| Compound | Space group | Method | Result | expt. |
|---|---|---|---|---|
| Rb5PtO2Se | #123 | r2SCAN+rVV10 | sizes of spin moments (with spin-orbit coupling, Pt) 0.38 μB; sizes of spin moments (with spin-orbit coupling, O) 0.20 μB | - |
| Pr3Mn2Sb3O14 | R-3m | r2SCAN+U | mean electron effective mass 0.42 m_e | - |
| Ca3(SO4)3·2H2O | C2 | r2SCAN shifted to the HSE06 gap | onset of direct absorption at 1 per μm 8.50 eV; theoretical onset above band gap 0.62 eV; onset of direct absorption at 10 per μm 9.08 eV; direct absorption at 589 nm 0.00 per μm; efficiency of an ideal solar cell 0.5 μm thick by direct absorption 0.0 % | - |
| Sm5Ga3 | #140 | r2SCAN meta-GGA | volume 27.2 Å³/atom | Sm5Ga3 (P4/ncc): volume = 26.99 Å³/atom (293 K, diffraction) |